DFT results

crystal & symmetry & system & experiment & functional & remark & result \\
\hline
TaMo & Pm-3m & +1.8% shear strain between [001] and [110] & - & rSCAN & - & density of states within about 0.2 eV of the Fermi level 0.603 states/eV per atom; mean Fermi velocity 7.723 10⁵ m/s; energy relative to the unstrained cell 0.791 meV/atom; shear stress 0.999 GPa \\
A15 Mo3Si & Pm-3n & - & Young's modulus = 304.11 GPa, C11 = 505 GPa (single crystal, nanoindentation), C44 = 130 GPa (single crystal, nanoindentation) & GGA-PBEsol & - & density of states within about 0.2 eV of the Fermi level 0.490 states/eV per atom; shear modulus (Hill average) 139.6 GPa; Young's modulus (Hill average) 356.9 GPa; elastic constant C11 502.0 GPa; elastic constant C12 151.5 GPa; elastic constant C44 119.8 GPa \\
tetragonal Sr₂TiRuO₆ & P4/mmm & under 4 GPa pressure & - & GGA-PBE & - & density of states within about 0.2 eV of the Fermi level 0.338 states/eV per atom \\
TaNbAsN & Pc & - & - & GGA-PBE & - & density of states within about 0.2 eV of the Fermi level 0.229 states/eV per atom \\
orthorhombic BaSrCuO₃ & Imm2 & -1.5% equibiaxial strain in (001) & - & LDA & - & density of states within about 0.2 eV of the Fermi level 0.120 states/eV per atom \\
L11 NiCu & - & - & - & WC & doubtful: the average over energy may be far from the value at the Fermi level itself, and can even change the other way & density of states within about 0.2 eV of the Fermi level 0.902 states/eV per atom \\
ZrTiNbN3 & P3m1 & - & - & r²SCAN & - & density of states within about 0.2 eV of the Fermi level 0.384 states/eV per atom \\
full-Heusler FeCo₂Si & - & -1% equibiaxial strain in (001) & unstrained FeCo2Si (L2_1 full Heusler, Fm-3m): ordered moment = 2.6 μB (for Fe, 300 K, XMCD at L2) & PW91 & - & density of states within about 0.2 eV of the Fermi level 0.990 states/eV per atom; mean Fermi velocity 2.430 10⁵ m/s; spin polarisation near the Fermi level -60.69 %; largest spin moment on one atom 2.637 μB \\
TaMo2 & I4/mmm & - & - & GGA-PBEsol & - & density of states within about 0.2 eV of the Fermi level 0.427 states/eV per atom; mean Fermi velocity 7.919 10⁵ m/s \\
monoclinic Ga₂Al₂N₃As & Cm & +2% equibiaxial strain in (010) & - & LDA & - & density of states within about 0.2 eV of the Fermi level 0.081 states/eV per atom; energy relative to the unstrained cell 7.688 meV/atom; mean in-plane stress, positive in tension 4.758 GPa \\
InBP2 & R3m & - & - & SCAN & doubtful & density of states within about 0.2 eV of the Fermi level 0.032 states/eV per atom \\
body-centered cubic vanadium & - & - & - & r²SCAN & - & density of states within about 0.2 eV of the Fermi level 1.665 states/eV per atom; mean Fermi velocity 4.133 10⁵ m/s \\